Compound  Space group  System  Theory  Remark  Highest phonon wavenumber at q = 0 (without LO–TO splitting) [cm-1]  measured
BiBa2SbO6  C2/m, monoclinic  uniaxial [100] strain of +1%  r2SCAN meta-GGA  without LO-TO splitting  681  -
Sc2ZrZn  P4/mmm  -  rev-vdW-DF2  without LO-TO splitting  201  -
MgCd2Zn3Te6  P3m1  -  PET-OMat-S (machine-learned potential)  without LO-TO splitting  264  -
CoSrSi6  P4/mmm, tetragonal  -  PET-OMat-S (machine-learned potential)  without LO-TO splitting  436  -
TaNi6Sn  P4/mmm  -  HISS  without LO-TO splitting  270  -
Ga3ZnTi3Ge2  P-62m, hexagonal  -  MACE-MPA-0 (machine-learned potential)  without LO-TO splitting  250  -
InAsO2  R-3m, rhombohedral  -  DFT-LDA  without LO-TO splitting  546  -
K5H4Br  Immm, orthorhombic  -  DFT (PBEsol)  without LO-TO splitting  705  -
TiAuZn2  P4/mmm  -  DFT (PBEsol)  without LO-TO splitting  261  -
Al4NP2Bi  Pmm2, orthorhombic  -  r2SCAN meta-GGA  without LO-TO splitting  493  -
AlZnRhIr  F-43m, cubic  (110) biaxial strain, ε∥ = -2.4%, ε⊥ = 0  SevenNet-l3i5 (machine-learned potential)  without LO-TO splitting  319  -
cubic antiperovskite Ca3GeO  Pm-3m  at 2 GPa  BLYP  without LO-TO splitting  341  -
Ga3ZnPt4Ge4  P-43m, cubic  -  r2SCAN meta-GGA  without LO-TO splitting  198  -
In2Ag  Fm-3m, cubic  in the CuIn2 lattice  BEEF-vdW  without LO-TO splitting  154  -
sphalerite zinc telluride  -  uniaxial [111] strain of +0.5%  DFT (PBEsol)  without LO-TO splitting  181  unstrained ZnTe (F-43m): highest zone-centre phonon = 176.8 cm⁻¹ (inelastic neutron scattering at room temperature)
Cd6S2SeTe3  P3m1  -  Stillinger-Weber (force field)  without LO-TO splitting  344  -
Hg3AuPt2  P4/mmm, tetragonal  pressure: 3 GPa  HSE06 hybrid DFT  without LO-TO splitting  147  -
CaKRbO2  I4mm, tetragonal  -  MACE-MPA-0 (machine-learned potential)  without LO-TO splitting  472  -
Cr4MnCaSe8  F-43m, cubic  uniaxial [111] strain of +1%, laterally clamped  HSE06 hybrid DFT  without LO-TO splitting  288  -
AgPdLu2  P4/mmm, tetragonal  uniaxial [110] strain of +0.5%  r2SCAN meta-GGA  without LO-TO splitting  127  -
CsCuC2  P4/mmm  on the lattice of RbCuC2  DFT (PBEsol)  without LO-TO splitting  1957  unstrained CsCuC2 (P42/mmc): highest zone-centre phonon = 1945 cm⁻¹ (powder, Raman)
PtCuCa2N  P4/mmm, tetragonal  -  PET-OMat-S (machine-learned potential)  without LO-TO splitting  693  -
RuNbTa  Fmmm, orthorhombic  -  SevenNet-l3i5 (machine-learned potential)  without LO-TO splitting  218  -
GaNi2Co  P4/mmm, tetragonal  uniaxial [001] strain of -1%  MACE-MPA-0 (machine-learned potential)  without LO-TO splitting  249  -
BiTi2  I4/mmm, tetragonal  under biaxial strain of +1% in the (100) plane  DFT (PBEsol)  without LO-TO splitting  277  -
InSiTe3  P-31m, trigonal  under biaxial strain of +0.8% in the (0001) plane  HSE06+D3  without LO-TO splitting  500  -
NiHg  Pm-3m, cubic  -  rev-vdW-DF2  without LO-TO splitting  175  -
PtAuMoTa  Pmmm, orthorhombic  in the TaMoRhPt lattice  PET-OMat-S (machine-learned potential)  without LO-TO splitting  210  -
ZrHf2Se2Te4  P3m1, trigonal  -  rVV10  without LO-TO splitting  222  -
trigonal barium silicide  P-3m1, trigonal  sheared by +1.8% between the [0001] and [1-100] axes  r2SCAN meta-GGA  without LO-TO splitting  405  BaSi2 (orthorhombic, Pnma): highest zone-centre phonon = 486 cm⁻¹ (film, Raman microscopy)
GaAl2As2Sb  I-4m2  -  DFT (PBEsol)  without LO-TO splitting  365  -
mercuric cyanamide  P2_1/c, monoclinic  under biaxial strain of +3% in the (010) plane  rVV10  without LO-TO splitting  2035  -